First-principles data

r2SCAN run on Cl2Mn2O (Fdd2) finished: computed VBM–CBM gap = 2.29 eV
PBE0 run on BLu3O6 (P-62m) finished: computed VBM–CBM gap = 5.68 eV
HSE06 run on thallium bismuth selenide TlBiSe2 (R-3m) finished: computed VBM–CBM gap = 0.49 eV
r2SCAN+rVV10 run on AuScO2 (R-3m) finished: computed VBM–CBM gap = 2.18 eV
HSEsol run on AsCsO4Pb (Pnma) finished: computed VBM–CBM gap = 4.96 eV
r2SCAN run on ordered Li2Zr0.5Ti0.5O3 (C2) finished: computed VBM–CBM gap = 3.85 eV
r2SCANh run on CsF (P63/mmc) finished: computed VBM–CBM gap = 7.07 eV; vs lab value: CsF (rocksalt, Fm-3m): band gap = 9.9 eV
HSE06 run on wurtz-kesterite Li2Se4SnZn finished: computed VBM–CBM gap = 2.60 eV; vs lab value: band gap = 2.0 eV (powder, diffuse reflectance)
HSE06 run on HfO5TeZr2 (Pmmn) finished: computed VBM–CBM gap = 1.38 eV
PBE run on MnPt3Zn2 intermetallic (P4/mmm) finished: computed VBM–CBM gap = 0.00 eV
r2SCAN run on Th6Mn23-type Co23Hf6 finished: computed VBM–CBM gap = 0.00 eV
G0W0 with spin-orbit coupling run on α-F2Pb finished: computed VBM–CBM gap = 6.32 eV; vs lab value: F2Pb (phase not stated): band gap = 5.8 eV (300 K)
r2SCAN run on CoZr4N4 (Cmcm) finished: computed VBM–CBM gap = 0.00 eV
HSE06 run on Li2CaSn intermetallic (P6_3mc) finished: computed VBM–CBM gap = 0.42 eV
r2SCAN+rVV10 run on Zr2CSe MAX phase (P63/mmc) finished: computed VBM–CBM gap = 0.00 eV; vs lab value: band gap = 0 eV (211 MAX phase, hexagonal, metallic, no gap)
HSEsol run on barium cadmium arsenide Ba2Cd2As3 (C2/m) finished: computed VBM–CBM gap = 0.61 eV
r2SCAN+rVV10 run on Eu2H(BO3) (C2/m) finished: computed VBM–CBM gap = 0.00 eV
HSE06 run on tetragonal CoSe (P4/nmm) finished: computed VBM–CBM gap = 1.01 eV
r2SCAN+rVV10 run on Na2PoSe3Y2 (R3m) finished: computed VBM–CBM gap = 0.90 eV
r2SCAN run on gadolinium ytterbium oxide GdYb4O5 (I4/m) finished: computed VBM–CBM gap = 0.00 eV
r2SCAN run on Br6CsSb (R-3) finished: computed VBM–CBM gap = 1.32 eV
HSE06 run on orthorhombic I (Cmce) finished: computed VBM–CBM gap = 1.67 eV; vs lab value: band gap = 1.3 eV
HSE06 run on calcium iodide CaI2 (P-3m1) finished: computed VBM–CBM gap = 4.48 eV; vs lab value: band gap = 6.0 eV
HSE06 run on BaCdO6Si2 (C2/c) finished: computed VBM–CBM gap = 5.40 eV